DFT results

RbBaAgVSe4 (I-4) by HSE06 -> highest spin moment of any atom 1.104 μ_B
trigonal BaNiZnF$_{6}$ (P312, No. 149) by rMS-RPBEl -> highest spin moment of any atom 1.753 μ_B
hexagonal RbVBr$_{3}$ (P6$_{3}$/mmc, No. 194) by HSE03 (remark: not the ground state) -> highest spin moment of any atom 2.719 μ_B; vs lab value: ordered moment = 1.5 μB (hexagonal, for V, extrapolated to 0 K)
Na2AuCoO4 (Pm) by r²SCAN -> highest spin moment of any atom 1.623 μ_B
GdTaO4 (P2/c), +1% biaxial strain in the (001) plane by TASK -> highest spin moment of any atom 6.751 μ_B
trigonal CrTiSi$_{3}$C$_{5}$ (P3m1, No. 156), (0001) plane strained biaxially by -0.5% by r²SCAN -> highest spin moment of any atom 1.925 μ_B, E$_{strained}$ − E$_{unstrained}$ 0.823 meV atom⁻¹, mean in-plane stress σ$_{∥}$ (positive = tensile) -2.383 GPa
wolframite-type NiMoO$_{4}$, biaxially strained by +2% in the (010) plane, cell otherwise fixed by r²SCAN+rVV10 (remark: not the ground state) -> highest spin moment of any atom 1.688 μ_B; vs lab value: unstrained NiMoO4 (C2/m): ordered moment = 1.62 μB (for Ni, 1.5 K, neutron powder diffraction)
MnNiO2 (Cmmm) by HSE06 (remark: doubtful) -> highest spin moment of any atom 4.419 μ_B
Ba2LaRuO6 (P-1), +1% biaxial strain in the (100) plane, other dimensions held by TPSSh (remark: not the ground state) -> highest spin moment of any atom 2.073 μ_B; vs lab value: unstrained Ba2LaRuO6 (P-1): ordered moment = 1.96 μB (powder, for Ru, neutron diffraction)
rhombohedral MnS$_{2}$ (R-3m, No. 166) by r²SCAN+rVV10+SOC -> highest spin moment of any atom 3.155 μ_B, maximum absolute site-resolved orbital moment m$_{orb}$ 0.001 μ_B; vs lab value: MnS2 (pyrite, Pa-3): ordered moment = 5 μB (for Mn)
orthorhombic CsRb$_{3}$Ni$_{2}$O$_{4}$ (Amm2, No. 38) by Hartree-Fock -> highest spin moment of any atom 1.816 μ_B
TiAgF6 (P-1) by mBEEF -> highest spin moment of any atom 0.669 μ_B